Calculations on NaAsNI (space group R3m) with PET-MAD-S 1.6 (machine-learned potential) (remark: without LO-TO splitting) yield a highest-frequency Γ mode without LO–TO splitting of 385 cm⁻¹.
With MACE-MPA-0 (machine-learned potential), we obtain for Zr2PtNiSi2 (space group #11) (remark: without LO-TO splitting) a highest-frequency Γ mode without LO–TO splitting of 352 cm⁻¹.
With PBEsol, we obtain for A-lanthanum sesquioxide (remark: without LO-TO splitting) a highest-frequency Γ mode without LO–TO splitting of 439 cm⁻¹. In experiments on La2O3 (P-3m1), the highest zone-centre phonon is 408 cm⁻¹ (single crystal, Raman spectroscopy).
With AM05, we obtain for LiPdGa2 (space group #225) (+0.8% (001) biaxial strain) (remark: without LO-TO splitting) a highest-frequency Γ mode without LO–TO splitting of 382 cm⁻¹.
Calculations on VMn (space group Pm-3m) with MS2 (remark: without LO-TO splitting) yield a highest-frequency Γ mode without LO–TO splitting of 320 cm⁻¹.
With PBEsol, we obtain for rocksalt caesium chloride (space group #225) (+1% [111] uniaxial strain) (remark: without LO-TO splitting) a highest-frequency Γ mode without LO–TO splitting of 98 cm⁻¹. In experiments on CsCl (Pm-3m), the highest zone-centre phonon is 101 cm⁻¹ (film, far-infrared transmission).
With PET-OMat-S (machine-learned potential), we obtain for GaSb (gallium(III) antimonide) ([001] axis strained by +1.6%, remaining dimensions unchanged) (remark: without LO-TO splitting) a highest-frequency Γ mode without LO–TO splitting of 207 cm⁻¹. When unstrained GaSb (zinc blende, F-43m) is measured, the highest zone-centre phonon is 225.6 cm⁻¹ (Raman scattering).
With PET-OMat-S (machine-learned potential), we obtain for B2PN (space group #115) (-0.8% (001) biaxial strain) (remark: without LO-TO splitting) a highest-frequency Γ mode without LO–TO splitting of 907 cm⁻¹.